Computed values

Task: estimate the HSE06@PBE result for pyrite-type MgSe2.
Answer: computed min. direct gap 2.743 eV

Q: What does PBE give for cubic Li3Sb (Fm-3m)?
A: The computed min. direct gap is 2.342 eV.
As measured, Li3Sb (Fm-3m) has a smallest direct gap of 3.1 eV (film, optical).

Q: What does GLLB-SC give for rhombohedral AlF3 (+1.5% biaxial strain in the (0001) plane)?
A: The computed min. direct gap is 13.39 eV.
When unstrained AlF3 (R-3c) is measured, the band gap is 11.0 eV (approximate value).

Q: What does PBEsol give for trigonal Sc2InN3 (P-3m1)?
A: The computed min. direct gap is 2.054 eV.

Q: What does LDA give for cubic BAs (F-43m) (+1.2% biaxial strain in the (001) plane)?
A: The computed min. direct gap is 3.041 eV.
In experiments on unstrained BAs (zinc blende, F-43m), the smallest direct gap is 4.12 eV (300 K, spectroscopic ellipsometry).

Task: estimate the GLLB-SC result for B2NP (P-4m2) (+1% uniaxial strain along [001]).
Answer: computed min. direct gap 0.839 eV

Q: What does HSE06 give for hexagonal delafossite ScCuO2?
A: The computed min. direct gap is 3.929 eV.
Experimentally, ScCuO2 (3-layer polytype, R-3m) has an optical gap of 3.88 eV (powder, UV-vis absorption spectra).

Task: estimate the HSE03 result for trigonal CaZnSe2 (P3m1).
Answer: computed min. direct gap 2.264 eV

Q: What does rSCAN give for tetragonal CdZn2SeTe2 (I-4m2)?
A: The computed min. direct gap is 1.344 eV.

Q: What does PBEsol give for orthorhombic Si2P2O (Cmc21)?
A: The computed min. direct gap is 1.484 eV.

Q: What does PBEsol+D3 give for rock salt MgS?
A: The computed min. direct gap is 3.812 eV.

Task: estimate the rSCAN result for trigonal ScInYN3 (P3m1).
Answer: computed min. direct gap 2.400 eV

Task: estimate the PBEsol result for rhombohedral NaN3 (started as R-3m).
Answer: computed min. direct gap 4.427 eV

Task: estimate the GW (G0W0 from PBE) result for ZB GaAs (+1.5% shear strain between [110] and [001]).
Answer: computed min. direct gap 0.790 eV
In experiments on unstrained GaAs (F-43m), the band gap is 1.4 eV (300 K).

Q: What does PBE0@PBE give for α-GeTe (R3m) (+1.5% biaxial strain in the (0001) plane, other dimensions held)?
A: The computed min. direct gap is 1.606 eV.

Q: What does GW (G0W0 from PBE) give for perovskite KMgF3 (Pm-3m) (at 6 GPa)?
A: The computed min. direct gap is 12.32 eV.